First-principles data

ordered Mo0.5W0.5Al5 (P312, No. 149), m/n superlattice, m = 1, n = 1
functional: DFT-r2SCAN
volume: 15.1 Å³ per atom

AlCoNiTa (F-43m, No. 216), m/n superlattice, m = 1, n = 1
functional: DFT-HSE06
volume: 12.8 Å³ per atom

La2AgAuO4 (P2), 2 + 2 superlattice
functional: DFT-HSE06
volume: 18.3 Å³ per atom

FeMnP2Ta8 (P422, No. 89), m/n superlattice, m = 1, n = 1
functional: MACE-MPA-0 (machine-learned potential)
volume: 15.8 Å³ per atom

chalcopyrite AgGaS2 (I-42d, No. 122)
functional: DFT-PBEsol
volume: 21.2 Å³ per atom
experiment: volume = 21.30 Å³/atom (diffraction)

Ga2Sc (P6/mmm, No. 191)
functional: SevenNet-0 (machine-learned potential)
volume: 17.8 Å³ per atom
experiment: Ga2Sc (Imma): volume = 18.06 Å³/atom (diffraction)

Sn2Sb2O4ICl (Amm2)
functional: DFT-HSE06
volume: 20.6 Å³ per atom

ordered TlAlPSb0.5As0.5 (Pmm2, No. 25), m/n superlattice, m = 1, n = 1
functional: MS1
volume: 26.9 Å³ per atom

Sr2MnZnO2SeS (P3m1), 1 + 1 superlattice
functional: DFT-PBEsol
volume: 19.8 Å³ per atom

FePd2Cu (P4/mmm)
functional: MACE-MPA-0 (machine-learned potential)
volume: 13.9 Å³ per atom

S2SeSnTeZr (Pm, No. 6), m/n superlattice, m = 1, n = 1
functional: rVV10
volume: 27.0 Å³ per atom

SnPbBiSbO4Cl2 (Cm), 2 + 2 superlattice
functional: DFT-PBEsol
volume: 18.4 Å³ per atom

BiLi2SbSr2Te6 (P-1, No. 2), m/n superlattice, m = 2, n = 2
functional: DFT-r2SCAN
volume: 32.8 Å³ per atom

ordered Sn0.25Si0.75 (I-42d, No. 122)
functional: DFT-HSE06
volume: 23.2 Å³ per atom

Al4GdIn2Y (P4/mmm, No. 123), m/n superlattice, m = 1, n = 1
functional: PET-OMat-S (machine-learned potential)
volume: 21.4 Å³ per atom

MnNi3Pd2Pt2 (I4mm, No. 107), m/n superlattice, m = 1, n = 1
functional: PET-OMat-S (machine-learned potential)
volume: 13.6 Å³ per atom

MoPt2 (I4/mmm, No. 139)
functional: DFT-r2SCAN
volume: 15.2 Å³ per atom
experiment: MoPt2 (Immm): volume = 15.06 Å³/atom (diffraction)

CuCd5 (P4/mmm)
functional: PET-OMat-S (machine-learned potential)
volume: 20.4 Å³ per atom

ordered Hf0.5Ti0.5Ag (Pmm2, No. 25), m/n superlattice, m = 3, n = 3
functional: MACE-MPA-0 (machine-learned potential)
volume: 18.4 Å³ per atom

CGaScY2 (P4/mmm, No. 123)
functional: DFT-r2SCAN
volume: 21.2 Å³ per atom

HfTiInGa (P4mm)
functional: DFT-r2SCAN
volume: 18.5 Å³ per atom

ScNiGa (Imma)
functional: DFT-PBEsol
volume: 14.8 Å³ per atom

AgCoTiW (Pm, No. 6)
functional: DFT-r2SCAN
volume: 14.9 Å³ per atom

Ni2Al (I4/mcm)
functional: HSE12s
volume: 11.8 Å³ per atom